crystal	symmetry	functional	f ion's valence in the Hubbard-I limit	energy to bring an electron from the filled bands into the f shell, in the Hubbard-I limit [eV]
Nd₂O₂(SO₄)	C2/c	the Hubbard-I limit (on PBEsol, with multiplets scaled to measurement)	3	5.6